First-principles data

Within DFT (PBE), rhodium monosilicide (RhSi) [No. 14] is found to have a cell volume per atom of 13.4 Å³/atom. In experiments on RhSi (P21/c), the volume is 13.04 Å³/atom (diffraction).
Within MACE-MPA-0 (machine-learned potential), Si2N2O [Cmc21] (+2% biaxial strain in the (100) plane) is found to have an elastic strain energy of 8.615 meV/atom and an average of the two in-plane principal stresses (tension taken as positive) of 5.668 GPa.